| Formula | Symmetry | Case | experiment | Functional | Remark | Refractive index n | Birefringence |
|---|---|---|---|---|---|---|---|
| Bi2Mo2O9 | P21/c | - | - | r²SCAN0 | of the electrons alone, at long wavelengths | 2.10 | 0.0350 |
| CsCl-type TlBr | Pm-3m | - | refractive index = 2.3 (at 750 nm) | LDA | of the electrons alone, at long wavelengths | 2.68 | 0.000 |
| layered perovskite La2Ti2O7 | P21 | - | - | revPBE | of the electrons alone, at long wavelengths | 2.31 | 0.139 |
| Ca2Mg5Si8O22(OH)2 | C2/m | - | refractive index = 1.622 (tremolite, single crystal, at 589 nm, mean of principal indices), size of the birefringence = 0.026 (tremolite, at 589 nm) | revPBE+D3 | of the electrons alone, at long wavelengths | 1.66 | 0.0363 |
| GaP | - | - | refractive index = 3.45 (at 560 nm) | HSEsol | of the electrons alone, at long wavelengths | 3.00 | 0.000 |
| EuF2 | Fm-3m | - | refractive index = 1.555 (fluorite) | PBEsol+U | of the electrons alone, at long wavelengths, on the crystal relaxed again in that, with a U of 8.8 eV on Eu | 1.59 | 0.000 |
| Eu2W3O12 | C2/c | - | - | B3LYP | of the electrons alone, at long wavelengths | 1.93 | 0.0484 |
| ZnO | - | - | refractive index = 2.01 (average index), size of the birefringence = 0.016 (zincite, at 589 nm, natural crystal, 99.63% ZnO) | r2SCAN | of the electrons alone, at long wavelengths | 2.09 | 0.0145 |
| paraelectric SbSI | - | on the r2SCAN+D4 structure | SbSI (phase not stated): refractive index = 3.8 (greatest principal value) | r2SCAN | of the electrons alone, at long wavelengths | 2.96 | 0.971 |
| spinel CdCr2O4 | - | on the r2SCAN+U structure | - | r²SCAN+U with independent particles and G0W0's gap, at long wavelengths | - | 2.15 | 0.000 |
| alpha-Bi2Mo3O12 | - | - | - | PBE+U | of the electrons alone, at long wavelengths | 2.28 | 0.163 |
| cubic perovskite RbMnF3 | - | - | refractive index = 1.478 (at 589 nm) | PBEsol | of the electrons alone, at long wavelengths | 1.67 | 0.000 |
| CsCl-type CsI | - | on the r2SCAN+D4 structure | refractive index = 1.84 (298 K, Na-activated) | r2SCAN | of the electrons alone, at long wavelengths | 1.77 | 0.000 |
| inverse spinel CuFe2O4 | Imma | - | - | HSE06+D3 | D3 may have made this false; of the electrons alone, at long wavelengths | 2.34 | 0.157 |
| Dy-211 (BaDy2CuO5) | - | - | - | BLYP | of the electrons alone, at long wavelengths | 2.50 | 0.530 |
| triclinic TlSbS2 | - | - | - | revPBE | of the electrons alone, at long wavelengths | 2.31 | 1.20 |
| cubic CeO2 | - | on the r2SCAN structure | refractive index = 2.2 (cubic, at 5000 nm) | r²SCAN with independent particles and r²SCAN's gap, at 589 nm | - | 3.15 | 0.000 |
| t-ZrO2 | - | on the r2SCAN structure | ZrO2 (baddeleyite, P21/c): size of the birefringence = 0.07 (greatest minus least index); ZrO2 (tetragonal, P42/nmc): refractive index = 2.05 (film, visible region, approximate) | r²SCAN with independent particles and HSE06's gap, at 589 nm | - | 2.20 | 0.111 |
| orthorhombic DyFeO3 | - | - | size of the birefringence = 0.034 (orthorhombic perovskite, at 633 nm) | PBE0 | of the electrons alone, at long wavelengths | 2.22 | 0.0497 |
| CaCuP2O7 | P21/c | - | - | revPBE+D3 | of the electrons alone, at long wavelengths | 1.89 | 0.202 |
| geikielite (MgTiO3) | - | - | refractive index = 2.19 (geikielite (hexagonal), mean index) | RPBE | of the electrons alone, at long wavelengths | 2.16 | 0.300 |
| chalcopyrite ZnSiAs2 | I-42d | - | refractive index = 3.1 (experimental value quoted from a compilation) | r²SCAN0 | of the electrons alone, at long wavelengths | 3.07 | 0.0200 |
| LiNb3O8 | P21/c | - | - | RPBE | of the electrons alone, at long wavelengths | 2.30 | 0.141 |
| paratellurite (TeO2) | - | - | refractive index = 2.26 (at 633 nm), size of the birefringence = 0.16 (paratellurite, single crystal, at 589 nm) | r2SCAN | of the electrons alone, at long wavelengths | 2.24 | 0.141 |